Simulation summary

* Bi2Sb4S2Te7 [P3m1, #156], neutral point defect V_Sb (site 3 of 4), 45-atom supercell: HSE06+D3(BJ) calculated largest spacing between adjacent energy levels near the Fermi level 0.453 eV
* Cd2GeAs4 [Pnma, #62], point defect Al_As (3-fold site), substitution level 1/16: HISS calculated largest spacing between adjacent energy levels near the Fermi level 0.850 eV, calculated HOMO-LUMO energy gap ΔE_HL 0.850 eV
* Ba2ZrSnO6 [Fm-3m]: r2SCAN0 calculated largest spacing between adjacent energy levels near the Fermi level 7.356 eV, calculated HOMO-LUMO energy gap ΔE_HL 7.356 eV; vs experimental value: BaZr0.5Sn0.5O3 (alloy, Pm-3m): band gap = 4.2 eV (UV-vis diffuse reflectance at room temperature)
* Hg3ZrSe2Cl6 [P2_1/c, #14], point defect Ga_Hg (site 1 of 2), substitution level 1/6: B3PW91 calculated largest spacing between adjacent energy levels near the Fermi level 1.583 eV, total magnetization of the cell 1 Bohr magnetons, largest atomic spin magnetic moment 0.263 Bohr magnetons
* Sc2HfSiO7 [Cm, #8], neutral point defect V_Hf, 44-atom supercell: DD-RSH-CAM (remark: doubtful) calculated largest spacing between adjacent energy levels near the Fermi level 4.997 eV
* BaLaAgS3 [Cmcm, #63]: B3PW91 calculated largest spacing between adjacent energy levels near the Fermi level 3.255 eV, calculated HOMO-LUMO energy gap ΔE_HL 3.255 eV
* α-NiMoO4, point defect Mg_Ni (site 1 of 2), substitution level 1/4: HSE06 hybrid DFT calculated largest spacing between adjacent energy levels near the Fermi level 4.000 eV, calculated HOMO-LUMO energy gap ΔE_HL 4.000 eV, total magnetization of the cell 6 Bohr magnetons, largest atomic spin magnetic moment 1.682 Bohr magnetons; vs experimental value: undoped NiMoO4 (C2/m): band gap = 2.2 eV
* ferroelectric LiNbO3 [R3c], P substituting for O, 1 in 24: HSE06 hybrid DFT (remark: doubtful) calculated largest spacing between adjacent energy levels near the Fermi level 1.702 eV; vs experimental value: undoped LiNbO3 (trigonal, R3c): band gap = 4.2 eV (single crystal)